| compound | symmetry | system | functional | result | measured |
|---|---|---|---|---|---|
| ScInN₂ | P4/mmm | +1.5% [001] uniaxial strain, lateral dimensions fixed | GGA-PBE | E_strained − E_unstrained 2.076 meV atom⁻¹; longitudinal stress in uniaxial tension (+) or compression (−) 3.775 GPa | - |
| Na₃SI | Pm3̄m | input symmetry: R32, No. 155 | GGA-PBE | mean high-frequency relative permittivity 3.409; mean long-wavelength refractive index 1.847; linear birefringence (e-ray index minus o-ray index) 0.000 | - |
| MgZnS₂ | Cm | (001)-plane biaxial strain: +1.2% | HSE06@PBE | calculated band-gap energy 3.79 eV | - |
| palladium ditelluride | P3̄m1 | P = 8 GPa | LAK | average volume per atom 23.7 Å3/atom | PdTe2 (P-3m1) at ambient pressure: volume 23.90 Å³/atom (113 K, diffraction) |
| Pb₂SnTiO₆ | P4mm | - | GGA-PBEsol | density ρ 8.534 g/cm^3; average nearest-neighbor distance 2.049 Å; lattice parameter a 5.619 Å; length of lattice vector c 4.171 Å; average of the 6 shortest interatomic distances from the Sn site 2.066 Å | - |
| Mg₆CdZnO₈ | P4/mmm | - | SevenNet-l3i5 (machine-learned potential) | average volume per atom 10.4 Å3/atom | - |
| Ge₂Sb₂Se₂Te₃ | Cm | - | MACE-MPA-0 (machine-learned potential) | lowest zone-centre optic mode frequency (negative when imaginary) -103.3 1/cm | - |
| CuFeOS | Pm | - | GGA-PBEsol | density ρ 5.439 g/cm^3; average nearest-neighbor distance 1.996 Å; lattice parameter a 5.631 Å; b 2.975 Å; length of lattice vector c 6.130 Å; lattice parameter β (conventional cell) 95.33 degrees | - |